Calculated properties

Formula & Symmetry & System & Theory & Remark & Result & lab value \\
\hline
InBNAs & P3m1, #156 & - & AM05 & - & volume 14.7 Å³/atom & - \\
Cd2InVO6 & C2/m, #12 & - & DFT (LDA) & doubtful & mh* (harmonic average over directions) 1.904 mₑ & - \\
Ge2SiC2 & R3m, #160 & - & DFT-PBEsol & - & heat of formation 0.69 eV atom⁻¹ & - \\
Ti2NbN3 & Immm, #71 & +1.5% strain along the [100] axis, no transverse cell relaxation & PET-OMat-S (machine-learned potential) & - & strain-induced change in total energy 3.099 meV/atom; σ_uniaxial (tensile > 0) 6.418 GPa & - \\
ordered Sn0.5Ge0.5N & Ima2, #46 & - & DFT-PBEsol & - & mh* (harmonic average over directions) 0.575 mₑ & - \\
ordered Cs0.5Rb0.5I4 & Pc, #7 & biaxially strained by -2% in the (001) plane & DFT-PBE & - & first-shell I bond distance (max.) 3.313 Å; lattice strain perpendicular to the (001) planes 1.771 % & - \\
HfZrNbN3 & P3m1, #156 & +1.5% (0001) biaxial strain, out-of-plane dimension fixed & DFT-PBE & doubtful & strain-induced change in total energy 9.519 meV/atom & - \\
BaAl2ZrO6 & P21/m & on the lattice of BaAl2TiO6 & DFT-PBE & - & me* 0.63 mₑ & - \\
SrAl2ZrO6 & R32, #155 & P = 4 GPa & DFT-PBEsol & - & a 5.238 Å; c-axis length 12.66 Å; mass density 5.446 g/cm^3; average nearest-neighbor distance 1.947 Å; minimum first-shell coordination distance d_min of Al 1.847 Å; first-shell Al bond distance (max.) 1.945 Å & - \\
NbReSSe3 & P3m1, #156 & - & rev-vdW-DF2 & - & near-Fermi-level density of states (DOS, window half-width ≈ 0.2 eV) 0.783 states/eV per atom & - \\
Lu2Si2O7 & C2/m, #12 & - & DFT (r2SCAN) & - & volume 12.5 Å³/atom & volume = 12.51 Å³/atom (293 K, diffraction) \\
Li2CoCl4 & Cmmm & - & r2SCAN+rVV10 & - & maximum local spin moment 2.583 Bohr magnetons & ordered moment = 2.19 μB (for Co, in a crystal that orders only below 7 K, at 3.5 K, by neutron diffraction, on a powder) \\
wurtzite MgSe & - & - & DFT (r2SCAN) & without LO-TO splitting & highest Γ-point phonon frequency 294 cm^-1 & - \\
SrSiCS & - & sheet & rev-vdW-DF2 & doubtful & work function 5.30 eV & - \\
RuNiAl2 & Fm-3m, #225 & - & DFT-PBEsol & - & calculated VBM–CBM gap 0.00 eV & - \\
CrSb3Fe2O9 & C2/m & - & DFT (r2SCAN) & - & maximum local spin moment 3.980 Bohr magnetons & - \\
ordered WSe1.75Te0.25 & P3m1, #156 & biaxially strained by +3% in the (0001) plane & GFN1-xTB (tight binding) & doubtful & me* 0.74 mₑ & - \\
Cs4SrNi3F12 & R-3m, #166 & - & PBE+U & - & magnetization M 0.30 Bohr magnetons per atom & - \\
In2B3N5 & Fmm2, #42 & P = 1 GPa & vdW-DF-cx & doubtful & mh* (harmonic average over directions) 1.066 mₑ & - \\
Sc2AlIn3N6 & P1 & at 5 GPa & DFT-PBE & - & a 5.955 Å; unit-cell edge length b 5.965 Å; c-axis length 6.443 Å; mass density 5.368 g/cm^3; average nearest-neighbor distance 2.015 Å; minimum first-shell coordination distance d_min of In 2.119 Å & - \\
K6ZnSe4 & P63mc, #186 & P = 1.5 GPa & HSE06@PBE & - & calculated VBM–CBM gap 2.62 eV & - \\
SnSi11 & Cm, #8 & uniaxial strain ∥ [001]: -0.75% & DFT-PBE & - & first-shell Si bond distance (max.) 2.565 Å; ⟨ε⊥⟩ 0.151 % & - \\
ordered Hf0.5Zr0.5 & P-6m2, #187 & biaxially strained by +2% in the (0001) plane & DFT-PBEsol & doubtful & strain-induced change in total energy 10.01 meV/atom & - \\
ordered Ta0.25Nb0.75N & C2/m, #12 & - & PET-OMat-S (machine-learned potential) & - & minimum optical phonon frequency ω_min at the Γ point (imaginary modes negative) -98.04 cm^-1 & - \\